Computed values

Compound, Space group, Case, experiment, Theory, Atomic volume [Å³ per atom]
CdHgSSe, R3m, -, -, PBEsol, 26.8
Mn2OSe, R-3m, -, -, PBEsol, 13.7
lanthanum scandate, "P3m1, no. 156", at p = 4.5 GPa, LaScO3 (Pnma) at ambient pressure: volume = 13.31 Å³/atom (diffraction), PBEsol, 13.1
tetragonal lead titanate, "P4mm, no. 99", -, volume = 12.63 Å³/atom (diffraction), PBE, 14.0